Computed values

* wurtzite cadmium telluride in P6₃mc: HSE06 theoretical least direct gap 1.61 eV [observed: CdTe (P63mc): band gap 1.47 eV (film, UV-Vis absorption)]
* AlTi₄CO₂ in P6₃/mmc: r2SCAN magnetic moment 0.00 μB/atom
* CoCrB₃ in Cmcm: r2SCAN formation energy -0.32 eV/atom
* Ca₄Ge₄O₁₁ in P1: HSE06 theoretical band gap 3.08 eV